{"compound": "BaYAgSe3", "space_group": "Cmcm", "method": "HSE06", "volume [Å³ per atom]": 27.2, "lab value": "volume = 26.36 Å³/atom (diffraction)"}
{"compound": "rhombohedral ordered BaS₀.₅Se₀.₅", "space_group": "R3m", "method": "PBEsol", "volume [Å³ per atom]": 33.4}
{"compound": "tetragonal Ni₅SiAs", "space_group": "P4/mmm", "system": "using the Ni₅GaAs cell parameters", "method": "optB86b-vdW", "calculated band gap [eV]": 0.00}
{"compound": "rhombohedral InAlO₃ (indium aluminum oxide)", "space_group": "R3m", "system": "at 3 gigapascals", "method": "PBEsol", "remark": "without LO-TO splitting", "top optical phonon [cm⁻¹]": 662}
{"compound": "orthorhombic Sr-Cd-Au compound Sr₂CdAu", "space_group": "Amm2", "system": "using the Sr₂MgAu cell parameters", "method": "r2SCAN", "electron-phonon coupling constant λ": 0.480, "electrons' mean free path at 300 K [nm]": 7.159}
{"compound": "orthorhombic Cd₂Hg₃S₃Se₂", "space_group": "Imm2", "system": "(001)-plane biaxial strain: -2.4%", "method": "r2SCAN", "lowest optical phonon at the zone centre (negative if imaginary) [cm⁻¹]": 14.84}
{"compound": "trigonal VTa₄MoC₆ (vanadium tantalum molybdenum carbide)", "space_group": "P3̄m1", "method": "PBEsol", "remark": "without LO-TO splitting", "top optical phonon [cm⁻¹]": 696}
{"compound": "cubic TiGe (titanium germanide)", "space_group": "P2₁3", "system": "using the CrGe cell parameters", "method": "HSE12", "density of states within about 0.2 eV of the Fermi level [states/eV per atom]": 0.498}
{"compound": "tetragonal Hf-Pd-In compound HfPdIn₂", "space_group": "P4/mmm", "method": "r2SCAN", "density of states within about 0.2 eV of the Fermi level [states/eV per atom]": 0.344, "mean Fermi velocity [10⁵ m/s]": 6.692, "Drude plasma energy (mean over directions) [eV]": 4.985, "Drude plasma energy (in the basal plane) [eV]": 4.740, "Drude plasma energy (along c) [eV]": 5.441, "resistivity times mean free path, ρλ (mean over directions) [10⁻¹⁶ Ω m²]": 15.31}
{"compound": "monoclinic TiV₂SnS₈ (titanium vanadium tin sulfide)", "space_group": "P2/m", "method": "mTASK", "density of states within about 0.4 eV of the Fermi level [states/eV per atom]": 0.289, "spin polarisation near the Fermi level [%]": 84.26, "largest spin moment on one atom [μB]": 1.614}
{"compound": "orthorhombic KLiTe (potassium lithium telluride)", "space_group": "Pnma", "method": "r2SCAN", "volume [Å³ per atom]": 29.1, "lab value": "KLiTe (P4/nmm): volume = 30.12 Å³/atom (diffraction)"}
{"compound": "KNaNb2O6", "space_group": "R3m", "method": "SevenNet-l3i5 (machine-learned potential)", "energy of formation [eV per atom]": -2.42}